Calculated properties

With DFT-PBE, we obtain for barium tellurate (BaTeO4) (I4_1/a) (remark: doubtful) an orientationally averaged effective hole mass (harmonic average) of 7.286 m_0.

With r²SCAN+D3(BJ), we obtain for the (001) surface of Hg (Im-3m) (9.4 Å film) an electron affinity χ of 4.22 eV.

Calculations on a neutral vacant N site (site 3 of 5) in TaHf5CN5 (P3m1) (36-atom simulation cell, with respect to the elemental phases) with SevenNet-l3i5 (machine-learned potential) yield a formation enthalpy of 3.47 eV.

Calculations on an Al dopant on a Cd site (site 4 of 4) in MgCd4ZnTe6 (Cm) (1/12 substitution) with MACE-MPA-0 (machine-learned potential) yield a substitution energy of 0.52 eV.

With DFT-PBEsol, we obtain for ordered Ga0.5Al0.5 (Pm) a ΔEf of 0.02 eV atom⁻¹.

Calculations on the (11-20) Sc3C2F surface (P-3m1) (9.9 Å thick film) with rSCAN (remark: doubtful: it includes the strain energy of another functional's geometry) yield a specific surface energy of 2.17 J m-2.

With DFT (r2SCAN), we obtain for the (100) SrBiO2Cl surface (Cmcm) (11.4 Å thick film) an avg. NN distance rNN of 2.366 Å, a film thickness (nucleus to nucleus) of 12.53 Å and a shortest interatomic distance of 2.059 Å.

With PET-MAD-S 1.6 (machine-learned potential), we obtain for Sn substituting for Al in ScAlAs2 (R-3m) (1 in 7) a substitution energy of 1.08 eV.

Calculations on ordered Ge0.25Sn0.375Si0.375 (R3m) with WC (remark: doubtful: it includes the strain energy of another functional's geometry) yield a ΔEf of 0.12 eV atom⁻¹.

Calculations on the (110) face of niobium monophosphide (NbP) (I4_1md) (10.6 Å thick film) with LAK (remark: doubtful: it includes the strain energy of another functional's geometry) yield a specific surface energy of 1.97 J m-2.

With MACE-MPA-0+D3(BJ) (machine-learned potential), we obtain for K2Sn2AsSb (P3m1) (remark: without LO-TO splitting) an ω_max(Γ) of 186 cm⁻¹.

Calculations on ordoñezite (zinc antimonate) with DFT-PBEsol yield a calculated largest energy gap near the Fermi level of 0.750 eV and a calculated E_gap (HOMO-LUMO) of 0.750 eV. Experiment gives it a band gap of 3.31 eV (single crystal, 295 K, UV-vis absorption edge).